Calculated properties

## FeTa3N6 (P-1, #2)
r2SCAN meta-GGA results
magnetization M: 0.00 Bohr magnetons per atom

## TiMo2S4 (C2/m)
r2SCAN meta-GGA results
magnetization M: 0.00 Bohr magnetons per atom

## Gd4O5 (I4cm, #108)
r2SCAN+rVV10 results
magnetization M: 0.00 Bohr magnetons per atom

## Mo3C2H (P-6m2)
r2SCAN meta-GGA results
magnetization M: 0.00 Bohr magnetons per atom

## KTl3Co8S8 (P4/mmm)
r2SCAN meta-GGA results
magnetization M: 0.00 Bohr magnetons per atom

## dilithium cuprate (C2/m, #12)
HSE06 hybrid DFT results
remark: the magnetic order is undecided
magnetization M: 0.00 Bohr magnetons per atom
expt.: Li2CuO2 (Immm): saturation moment per atom = 0.198 μB (single crystal, in a saturating field, 1.45 K, pulsed-field magnetization to 60 T)

## Cu2WO6 (P-1, #2)
r2SCAN meta-GGA results
magnetization M: 0.00 Bohr magnetons per atom

## CaMgRh2O5 (Pnma, #62)
r2SCAN meta-GGA results
magnetization M: 0.00 Bohr magnetons per atom

## CuAu5Se3 (Pnma, #62)
r2SCAN+rVV10 results
magnetization M: 0.00 Bohr magnetons per atom

## TiMo2Fe (F-43m, #216)
r2SCAN meta-GGA results
magnetization M: 0.00 Bohr magnetons per atom

## NbVMn4 (F-43m, #216)
DFT (PBEsol) results
magnetization M: 0.00 Bohr magnetons per atom

## BiSc2F3 (P4mm, #99)
r2SCAN+rVV10 results
magnetization M: 0.00 Bohr magnetons per atom